Crystal, Symmetry, System, experiment, Method, Remark, Result
GeSn, "I-4m2, #119", under uniaxial strain of +2% in the [110] direction, -, DFT (r2SCAN), -, volume 23.3 Å³/atom
SrCaPb2S6, I-42m, -, -, SevenNet-l3i5 (machine-learned potential), -, volume 28.0 Å³/atom
FGaH, "F-43m, #216", at 12 GPa, -, DFT-PBE, -, average DOS within approximately ±0.2 eV of the Fermi level 0.549 states/eV per atom; ⟨v_F⟩ 3.048 10⁵ m/s
NbTaW2, "C2/m, #12", -, -, PET-OMat-S (machine-learned potential), -, bulk modulus B 234 GPa
ScVSi2S2, P4mm, -, -, DFT-PBE, -, a-axis lattice constant 3.451 Å; cell parameter along the c axis 7.776 Å; calculated density 3.875 g/cm3; mean nearest-neighbour distance 2.530 Å
HfN6Ti5, "C2/m, #12", -, -, TPSS, -, calculated bandgap 0.00 eV
Cu2MgO4Si, "P-3m1, #164", -, -, MACE-MPA-0 (machine-learned potential), -, volume 10.9 Å³/atom
AgAlCoCu, "I-4m2, #119", (001) in-plane biaxial strain of -1%, -, DFT-PBEsol, -, volume 12.9 Å³/atom
GeO4Ti, "F-43m, #216", -, -, rigid-ion Morse (force field), -, shear modulus (VRH average) 28.65 GPa; E_VRH 78.68 GPa; stiffness matrix element C11 123.1 GPa; stiffness matrix element C12 93.24 GPa; stiffness matrix element C44 44.27 GPa; Voigt-Reuss-Hill Poisson ratio ν_VRH 0.373
C2GeSnTa2, "P3m1, #156", (0001) in-plane biaxial strain of +0.5%, -, DFT (LDA), -, (0001) out-of-plane strain -0.357 %
CoCuSc2V2, "P4/mmm, #123", -, -, DFT-PBE, doubtful: it includes the strain energy of another functional's geometry, formation energy per atom 0.01 eV/atom
scandium phosphate, "I-4, #82", (001) in-plane biaxial strain of +2.4%, -, DFT (r2SCAN), doubtful, directional harmonic mean hole mass ⟨1/m_h*⟩⁻¹ 2.041 m₀
GeO4Si, "Cmmm, #65", +3.38% shear deformation between [001] and [100], -, DFT (r2SCAN), -, E_strained − E_unstrained 7.042 meV/atom; tangential stress 7.833 GPa
CdS2Se2Zn3, "R3m, #160", "+2.4% equibiaxial strain in (11-20), other strain components zero", -, DFT (r2SCAN), -, calculated bandgap 1.52 eV
AlCo2W, "Fm-3m, #225", ferromagnetic (111) planes stacked antiferromagnetically, -, DFT-PBEsol, -, average DOS within approximately ±0.4 eV of the Fermi level 1.246 states/eV per atom; largest local spin magnetic moment μ_spin 0.359 Bohr magnetons; ΔE vs. the FM-initialized calculation 54.02 meV per Co atom
hcp lanthanum, "P63/mmc, #194", -, La (Fm-3m): volume 37.30 Å³/atom (diffraction), MACE-MPA-0 (machine-learned potential), -, volume 37.4 Å³/atom
silica, "Pna21, #33", -, SiO2 (P3121): volume 12.58 Å³/atom (diffraction), non-SCC DFTB (tight binding), -, volume 13.9 Å³/atom
Al2NbO12Pb4Ta, "I4/mmm, #139", using the Ba4Al2TaNbO12 cell parameters, -, DFT-PBEsol, -, calculated bandgap 1.36 eV
AlLaO6PbTi, "F-43m, #216", "+3% strain along the [001] axis, no transverse cell relaxation", -, revPBE, -, calculated bandgap 2.49 eV
Ge2SSe, -, "sheet, +1% biaxial strain in its plane", -, HSE06@PBE, -, conduction band minimum below the vacuum level 3.10 eV
Mo2STe3, "Imm2, #44", "+1% equibiaxial strain in (010), other strain components zero", -, r²SCAN+rVV10, -, conduction-band effective mass 0.60 m₀
MgO3Zn2, "P3m1, #156", -, "MgO3Zn2 (alloy, P63mc): band gap 3.99 eV (film, optical transmission)", HSE06@PBE, -, calculated bandgap 2.91 eV
LuCuNiO4, C2/c, -, -, DFT (r2SCAN), -, "calculated E_CBM − E_VBM over the mesh k-points only (may exceed the true E_g, taken as 0 if below 0.1 eV) 0.42 eV"
InGaZnO4, R3m, +2.4% biaxial strain in the (0001) plane, -, DFT-PBE, -, E_strained − E_unstrained 9.602 meV/atom; half-trace of the in-plane stress tensor (compression negative) 5.166 GPa
GeSnTe2, "R-3m, #166", -, -, HSE03, -, calculated smallest direct gap 0.431 eV
O4SiSn, "Cmmm, #65", at 6 GPa, -, PW91, -, volume 10.0 Å³/atom
Hf3O8Zr, "P-42m, #111", -, -, PET-MAD-S 1.6+D3(BJ) (machine-learned potential), -, lowest optical-branch frequency at the BZ center (negative for an imaginary mode) 70.57 cm^-1
LiNbO3-type ZnGeO3, R3c, -2% biaxial strain in the (10-10) plane, -, rigid-ion Morse (force field), -, E_strained − E_unstrained 10.94 meV/atom; half-trace of the in-plane stress tensor (compression negative) -9.498 GPa
PdInSi, I4mm, -, -, PET-OMat-S (machine-learned potential), without LO-TO splitting, top zone-centre optical mode 237 cm^-1
D019 Ti3Sn, P63/mmc, at 9 GPa, -, DFT-PBEsol, -, ΔV/V_0 -6.071 %
15R-zinc sulfide, -, +2.25% shear deformation between [11-20] and [1-100], unstrained ZnS (hexagonal (C6v)): electron mass 0.28 m_e (single crystal), mBJ, -, conduction-band effective mass 0.27 m₀
La2NiO6Si, "P4/mmm, #123", -, -, SevenNet-0 (machine-learned potential), -, stiffness matrix element C44 65.23 GPa